* rhombohedral ZnScAsSe (space group R3m): optB88-vdW frequency of the lowest Γ-point optical mode (negative values denote imaginary frequencies) 50.48 1/cm
* monoclinic In6GaAs3Sb4 (space group Cm): SOGGA frequency of the lowest Γ-point optical mode (negative values denote imaginary frequencies) 30.19 1/cm
* In3AlP4 (space group R3m), on the lattice of In3AlAs4: HISS calculated energy gap 1.68 eV; vs observed: In3AlP4 (alloy, P63mc): band gap 2.05 eV (nanostructure, 300 K, cathodoluminescence)
* cubic ScPdAuSn (space group F-43m): DFT (LDA) (remark: doubtful: it includes the strain energy of another functional's geometry) heat of formation -0.76 eV atom⁻¹
* tetragonal Y2ZrInO (space group P4/mmm): hybrid DFT (HSE06) density of states within about 0.2 eV of the Fermi energy 0.558 states/eV per atom
* monoclinic Li2PbGeTe3Se (space group Cm): hybrid DFT (HSE06) mean nearest-neighbour (NN) distance of tellurium for a coordination number of 3 2.743 Å
* cubic TaCu3 (space group Fm-3m): MACE-MPA-0 (machine-learned potential) mean atomic volume 13.5 Å^3/atom
* antiferroelectric potassium cyanide, [001], [100] shear strain component = +4.5%: DFT (r2SCAN) static k value 4.4; vs observed: unstrained KCN (cubic, Fm-3m): static permittivity 6.2 (at 2 MHz)
* monoclinic MgCd3S3Se (space group Pm): DFT (r2SCAN) mean atomic volume 25.5 Å^3/atom
* BaSrMgB2S6 (space group Cm), -2% biaxial strain in the (100) plane: hybrid DFT (HSE06) calculated energy gap 2.52 eV
* SrMgF4 (space group I41/a): HISS (remark: doubtful: the cell is unstable against strain in DFT) elastic stiffness constant C11 104.0 GPa, elastic stiffness constant C12 58.93 GPa, elastic stiffness constant C13 38.75 GPa, elastic stiffness constant C33 95.19 GPa, elastic stiffness constant C44 22.70 GPa
* Ag5Zn (space group Pmmm): AM05 density of states within about 0.2 eV of the Fermi energy 0.246 states/eV per atom